{"compound": "C1 Li1 N1 O1", "space_group": "R3m, No. 160", "method": "PET-MAD-S 1.6 (machine-learned potential)", "volume per atom [Å^3/atom]": 10.8}
{"compound": "CrB-type NbB", "experiment": "volume = 11.39 Å³/atom (diffraction)", "method": "DFT (PBE)", "volume per atom [Å^3/atom]": 11.5}
{"compound": "wurtzite ZnSe", "space_group": "P63mc", "system": "at 1 GPa", "experiment": "ZnSe (phase not stated) at ambient pressure: hole mass = 0.6 m_e (300 K, zincblende and wurtzite not distinguished)", "method": "DFT (PBE)", "hole effective mass m_h* harmonically averaged over directions [m_e]": 0.266}
{"compound": "Bi1 Te2 Tl1", "space_group": "R-3m, No. 166", "method": "DFT (PBEsol)", "second-order elastic constant C33 [GPa]": 43.44, "second-order elastic constant C44 [GPa]": 33.02, "ν_H": 0.251, "polycrystalline longitudinal elastic wave velocity v_l [km/s]": 2.767, "shear sound speed (polycrystalline) [km/s]": 1.597, "Debye temperature from elastic wave velocities [K]": 163.3}
{"compound": "Hf1 N3 Nb2", "space_group": "I4/mmm, No. 139", "method": "DFT (PBEsol)", "(ρλ)_c [10⁻¹⁶ Ω m²]": 17.85}
{"compound": "rock-salt NaCl", "experiment": "volume = 22.43 Å³/atom (298 K, diffraction)", "method": "r2SCAN meta-GGA", "volume per atom [Å^3/atom]": 22.0}
{"compound": "magnesite (MgCO3)", "space_group": "R-3c", "method": "HSE06@PBE", "calculated lowest direct bandgap [eV]": 7.696}
{"compound": "ordered Sc0.5Ga0.5N", "space_group": "P3m1, No. 156", "system": "(0001)-plane biaxial strain: +1.5%", "method": "PET-OMat-S (machine-learned potential)", "volume per atom [Å^3/atom]": 13.4}
{"compound": "Ir1 Ru1", "space_group": "P-3m1, No. 164", "method": "DFT (PBEsol)", "near-Fermi-level density of states (DOS, window half-width ≈ 0.2 eV) [states/eV per atom]": 0.849, "mean Fermi speed [10⁵ m/s]": 5.376, "Voigt–Reuss–Hill shear modulus [GPa]": 180.4, "E_Hill [GPa]": 465.8, "second-order elastic constant C11 [GPa]": 660.5, "second-order elastic constant C12 [GPa]": 218.2}
{"compound": "Li2 O1", "space_group": "Fm-3m, No. 225", "system": "(111)-plane biaxial strain: -1.2%", "experiment": "unstrained Li2 O1 (Fm-3m): band gap = 8.0 eV (single crystal)", "method": "DFT (PBE)", "calculated band gap [eV]": 5.05}
{"compound": "AuCu3-type ScIn3", "space_group": "Pm-3m", "method": "DFT (PBEsol)", "intrinsic resistivity at 300 K [μΩ-cm]": 14.8}
{"compound": "ordered Ta0.5Nb0.5", "space_group": "Pm-3m, No. 221", "method": "PW91", "volume per atom [Å^3/atom]": 18.3}